DFT results

According to PBE, the (010) surface of MnFe2 (Cmmm) (4.0 Å film) (remark: doubtful) has a workfunction of 4.82 eV.
According to PBEsol, a (110) film of Ni-Zn compound NiZn (~8 Å thick, outermost Zn replaced by Pt) has a net spin moment of 0.06 μB per atom.
At the PBEsol level, the point defect Pb$_{Al}$ (site 1 of 3) in aluminum gallium oxide Al$_3$GaO$_6$ (Cm) (1 out of 9) shows a unit-cell edge length a of 12.21 angstrom, a unit-cell edge length b of 3.036 angstrom, a c-axis length of 5.744 angstrom, an avg. dopant–NN distance (6 neighbors) of 2.293 angstrom and a relative change in volume per atom of 6.138 %.
At the SevenNet-l3i5 (machine-learned potential) level, the indium aluminum oxide InAlO$_3$ (R$\bar{3}$c) shows a Hill-averaged shear modulus G$_H$ of 60.89 GPa, a VRH Young's modulus of 163.3 GPa, a C11 of 290.0 GPa, a C12 of 224.1 GPa, a C13 of 69.58 GPa and a C33 of 270.8 GPa.
According to SevenNet-0 (machine-learned potential), HfZrS$_2$O$_2$ (Cmmm) has a volume per atom of 17.3 Å3/atom.
According to LDA, the point defect Ag$_{Mn}$ in manganese bromide MnBr$_2$ (C2/m) (1 out of 12) (remark: doubtful: the moment doesn't fit the electron count, so bands are partly filled on this k-mesh) has a total spin moment m$_s$ of the cell of 5.016 Bohr magnetons and a maximum local spin moment of 4.518 Bohr magnetons.
At the PBE level, the point defect Sn$_{Tl}$ in Li-Tl-In compound Li$_5$TlIn (R3m) (1 out of 4) shows a ΔE$_{sub}$ of -0.64 eV.
At the HSE06@PBE level, the (001) surface of yttrium niobium oxide YNbO$_4$ (P2/c) (thickness t = 10.5 Å) shows a computed min. direct gap of 5.620 eV. Experimentally, bulk YNbO4 (C2/c) has a band gap of 4.4 eV (transmittance).
At the HSE06@PBE level, the (010) surface of magnesium zinc oxide Mg$_3$ZnO$_4$ (C2/m) (thickness t = 7.5 Å) shows an E$_{vac}$ − E$_{CBM}$ of 2.93 eV.
At the PBEsol level, Mg2CdZn3O6 (Cm) (remark: doubtful) shows a harmonic average of the effective mass of holes over crystal directions of 0.593 m0.
At the r²SCAN level, the point defect V$_{Zn}^{0}$ (site 2 of 2) in Zn$_3$SiGe$_2$N$_6$ (C2/m) (calculated in a cell of 36 atoms) shows a mean outward displacement of first-shell atoms from the defect site of 0.075 angstrom and a max. displacement of host atoms of 0.112 angstrom.
At the PBE+D3(BJ) level, Te substituting for Se in In2SeS (R3m) (1 in 7) shows a ΔE$_{sub}$ of 0.56 eV.